Computed values

| Compound | Space group | System | expt. | Functional | Mean atomic volume [Å³ per atom] |
|---|---|---|---|---|---|
| ZnNi₃Y₂Ge₄ | P4̄m2, No. 115 | at 8 GPa | - | GGA-PBEsol | 15.1 |
| Ga₄CuIrBa₂ | Amm2, No. 38 | - | - | GGA-PBEsol | 22.5 |
| GeSnSSe | Pmm2 | - | - | rVV10 | 24.9 |
| ZnN₂O₆ | Pa3̄, No. 205 | - | - | PET-OMat-S+D3(BJ) (machine-learned potential) | 12.0 |
| PbY₄PTe₂ | Imma, No. 74 | - | - | r2SCAN+rVV10 | 28.0 |
| Ruddlesden-Popper Ti₂Ca₃O₇ | - | - | - | PET-OMAD-S (machine-learned potential) | 11.7 |
| tantalum disulfide (TaS₂) | R3m, No. 160 | at 6 GPa | TaS2 (Fmm2) at ambient pressure: volume = 35.06 Å³/atom (diffraction) | r2SCAN+rVV10 | 17.8 |
| OsBaN₃ | Pmc2₁, No. 26 | - | - | GGA-PBEsol | 18.2 |
| ordered BaSe₀.₈Te₀.₂ | I4/m, No. 87 | - | - | PET-OMat-S (machine-learned potential) | 38.8 |
| RhLiRb₂F₆ | Fm3̄m, No. 225 | - | - | DFT-LDA | 12.9 |
| Au2AgCu2Zn2 | C2/m | - | - | GGA-PBEsol | 14.3 |
| 3R-silver indium oxide | - | - | volume = 14.63 Å³/atom (diffraction) | HSE | 14.9 |
| NiMg₂O₃ | Immm, No. 71 | - | - | GGA-PBEsol | 9.1 |
| RbNaMnH6 | F-43m | - | - | MACE-MPA-0 (machine-learned potential) | 14.6 |
| Ga₃InBAs₅ | R3m, No. 160 | at 6 GPa | - | r²SCAN | 20.6 |
| SnMg₂Ge₂O₈ | C2/m, No. 12 | - | - | r²SCAN | 10.9 |
| 14H-silicon carbide | - | - | volume = 10.35 Å³/atom (diffraction) | r²SCAN | 10.3 |
| In4SiS4 | Cc | -2% uniaxial strain along [010] | - | SevenNet-l3i5 (machine-learned potential) | 26.9 |
| double perovskite UMgBa₂O₆ | - | +1% biaxial strain in the (111) plane | - | r²SCAN | 15.0 |
| IrPtNi3Al5 | P4mm | +1.2% biaxial strain in the (001) plane | - | SevenNet-l3i5 (machine-learned potential) | 13.0 |
| Nb₇Si | I4/mmm, No. 139 | - | - | r²SCAN | 17.4 |
| YCo2Mg3 | P6/mmm | - | - | MACE-MPA-0 (machine-learned potential) | 18.8 |
| B1 aluminum nitride | - | - | AlN (P63mc): volume = 10.43 Å³/atom (diffraction) | MEAM (force field) | 8.6 |
| InLa₂O₂ | I4/mmm, No. 139 | +1.6% biaxial strain in the (001) plane | - | PET-OMAD-S (machine-learned potential) | 23.6 |